TiNbInC (P63mc) / SevenNet-0 (machine-learned potential) / bulk modulus 134 GPa
tetragonal CSn9 (I-4) / SevenNet-l3i5 (machine-learned potential) / bulk modulus 45 GPa
rock-salt InN (Fm-3m) / LAK / bulk modulus 171 GPa; vs lab value: bulk modulus 170 GPa (rocksalt)
tetragonal FeLiK2H6 (P4/mmm) / PET-OMat-S (machine-learned potential) / bulk modulus 29 GPa
rhombohedral GaTe (R3m) / rev-vdW-DF2 / bulk modulus 24 GPa; vs lab value: GaTe (C2/m): bulk modulus 30 GPa (lattice constants under pressure)
Lu3GaO6 (R3) / MACE-MPA-0+D3(BJ) (machine-learned potential) / bulk modulus 163 GPa
rhombohedral HgMg2Ba3B3O9F3 (R3) / SevenNet-0 (machine-learned potential) / bulk modulus 70 GPa
orthorhombic Hf2SnBaO6 (Pmm2) / DFT (PBEsol) / bulk modulus 154 GPa
orthorhombic Au2Ag2OSe (Amm2) / SevenNet-0 (machine-learned potential) / bulk modulus 46 GPa
HgScF4 (R-3m) / SevenNet-0 (machine-learned potential) / bulk modulus 72 GPa
cubic C (Fd-3m) / MACE-MPA-0 (machine-learned potential) / bulk modulus 359 GPa; vs lab value: bulk modulus 443 GPa (diamond)
L12 Pd3Sn (Pm-3m) / PET-MAD-S 1.6 (machine-learned potential) / bulk modulus 134 GPa
monoclinic AsB3O6 (C2) / SevenNet-l3i5 (machine-learned potential) / bulk modulus 52 GPa
hexagonal Na2S (P63/mmc) / DFT (PBE) / bulk modulus 28 GPa; vs lab value: Na2S (antifluorite, Fm-3m): bulk modulus 49.4 GPa
orthorhombic Ni5Pt4Fe3 (Pmmm) / EAM (force field) / bulk modulus 193 GPa
hexagonal Cs2S (P63/mmc), on the lattice of Cs2Se / PBE+D3 / bulk modulus 11 GPa; vs lab value: unstrained Cs2S (Pnma): bulk modulus 6.7 GPa
orthorhombic CuY2CsS4 (Cmcm) / DFT (PBEsol) / bulk modulus 59 GPa
monoclinic Zr2VHfS8 (C2/m) / MACE-MPA-0 (machine-learned potential) / bulk modulus 40 GPa
Fe2CoNi3B6 (Amm2) / SevenNet-l3i5 (machine-learned potential) / bulk modulus 254 GPa
orthorhombic W3TaSi3Ge (Pmm2) / PET-MAD-S 1.6 (machine-learned potential) / bulk modulus 196 GPa
TiNbAlC (P-6m2) / PET-OMAD-S (machine-learned potential) / bulk modulus 146 GPa; vs lab value: TiNbAlC (alloy, P63/mmc): bulk modulus 183 GPa (synchrotron XRD in diamond anvil cell)
Sr3ZrSn2O9 (Pmm2) / r2SCAN meta-GGA (remark: doubtful) / bulk modulus 166 GPa
rock-salt LaAs / PET-MAD-S 1.6 (machine-learned potential) / bulk modulus 61 GPa; vs lab value: bulk modulus 92 GPa
trigonal SiGe (P3m1) / optB88-vdW / bulk modulus 71 GPa